First-principles data

When Sc$_2$AgLi intermetallic (Cmcm, no. 63) (same cell size and shape as Sc$_2$AgZn) is calculated with DFT-PBEsol, the computed electronic band gap is 0.00 eV.

When pyrite-type NiF$_2$ is calculated with BEEF-vdW, the computed electronic band gap is 1.23 eV. When NiF2 (P42/mnm) is measured, the band gap is 9.0 eV.

We ran WC on Ru$_3$Si (ruthenium silicide) (Fm$\bar{3}$m, no. 225) and found that its computed electronic band gap is 0.00 eV.

We ran HSE06+D3(BJ) on TiPt$_2$Se$_4$Te$_2$ (Cm, no. 8) (same cell size and shape as ZrPt$_2$Se$_4$Te$_2$) and found that its computed electronic band gap is 0.32 eV.

When SrCa2YTe4 (P2/m) is calculated with DFT (r2SCAN), the computed electronic band gap is 0.00 eV.

When monoclinic TaTe$_2$ (C2/m, no. 12) is calculated with BEEF-vdW, the computed electronic band gap is 0.00 eV. Experimentally, it has a band gap of 0 eV (metallic, no gap).

When SrMg$_5$Se$_6$ (strontium magnesium selenide) (C2/m, no. 12) is calculated with DFT (r2SCAN), the computed electronic band gap is 2.84 eV.

We ran DFT-PBEsol on ordered TaW$_{0.8}$Mo$_{0.2}$ (P4/mmm, no. 123) (-3% axial strain in the [110] direction) and found that its computed electronic band gap is 0.00 eV.

When Ta5W2 (R-3m) is calculated with WC, the computed electronic band gap is 0.00 eV.

When Sr$_2$Ge$_3$S$_8$ (C2/m, no. 12) is calculated with LAK, the computed electronic band gap is 1.07 eV.

When LaSiO (C2/m, no. 12) is calculated with DFT (r2SCAN), the computed electronic band gap is 0.64 eV.

When Rb$_2$CuNiCl$_6$ (rubidium copper nickel chloride) (P$\bar{3}$m1, no. 164) ((0001) in-plane biaxial strain of +1%) is calculated with DFT-PBEsol, the computed electronic band gap is 0.00 eV.

We ran DFT (r2SCAN) on GaBN$_2$ (P3m1, no. 156) and found that its computed electronic band gap is 3.64 eV.

We ran HSEsol on ordered CaCd$_{0.5}$Zn$_{0.5}$OS (P3m1, no. 156) and found that its computed electronic band gap is 3.00 eV.

When RbLi2BrCl2 (Immm) (ε_[010] = -0.8%, uniaxial) is calculated with DFT-PBEsol, the computed electronic band gap is 4.86 eV.

When Fe$_3$GaCd$_2$ intermetallic (P4/mmm, no. 123) is calculated with DFT (r2SCAN), the computed electronic band gap is 0.00 eV.

When Y$_6$In$_2$N (yttrium indium nitride) (Fm$\bar{3}$m, no. 225) is calculated with hybrid DFT (HSE06), the computed electronic band gap is 0.00 eV.

When Al$_3$B$_4$N$_6$As (R3m, no. 160) ((0001) in-plane biaxial strain of +1.6%) is calculated with WC, the computed electronic band gap is 0.00 eV.

We ran DFT-PBEsol on VCu2Ge (I4/mmm) (+1% uniaxial strain along [110]) and found that its computed electronic band gap is 0.00 eV.

When ordered In$_{0.2}$Ga$_{0.2}$Al$_{0.6}$Sb (R3m, no. 160) (+3% equibiaxial strain in (0001), other strain components zero) is calculated with rMS-RPBEl (remark: doubtful: the gap is so narrow that the bands may be crossed or inverted), the computed electronic band gap is 0.11 eV.

We ran GW (G0W0 from PBE) on Si2GeO6 (C2) and found that its computed electronic band gap is 7.83 eV.

We ran DFT (LDA) on Pb7S5Se2 (C2/m) (+3% biaxial strain in the (001) plane) (remark: doubtful: the gap is so narrow that the bands may be crossed or inverted) and found that its computed electronic band gap is 0.03 eV.

We ran optB86b-vdW on C40H60N2O6 (P-1) (at 4 GPa) and found that its computed electronic band gap is 1.13 eV. In experiments on C40H60N2O6 (P-1), the optical gap is 1.91 eV (film, optical absorption).

When Zr$_3$NbSe$_8$ (zirconium niobium selenide) (P$\bar{6}$m2, no. 187) is calculated with r²SCAN+D3(BJ), the computed electronic band gap is 0.00 eV.